Computed values

OFR2 predicts that Mg2HfIn in C2/m has a cell volume per atom of 20.5 Å³ per atom.

HSE06 hybrid DFT predicts that ZnCuIr₂ in #99 has a cell volume per atom of 13.6 Å³ per atom.

rMS-RPBEl predicts that Si₄GeC₃ in #215 (-0.8% biaxial strain in the (001) plane) has a cell volume per atom of 12.7 Å³ per atom.

DFT (PBEsol) gives alpha-V₂O₅ a cell volume per atom of 12.7 Å³ per atom. When it is measured, the volume is 12.91 Å³/atom (diffraction).

BEEF-vdW predicts that Sc₄Sb₃Se in #221 has a cell volume per atom of 24.7 Å³ per atom.

r2SCAN meta-GGA gives RbCd4P2As in R-3m (+1% biaxial strain in the (0001) plane) a cell volume per atom of 26.4 Å³ per atom.

r2SCAN meta-GGA gives SnTa in #198 a cell volume per atom of 19.9 Å³ per atom.

WC gives CsLi2Bi in Pmmn a cell volume per atom of 32.9 Å³ per atom.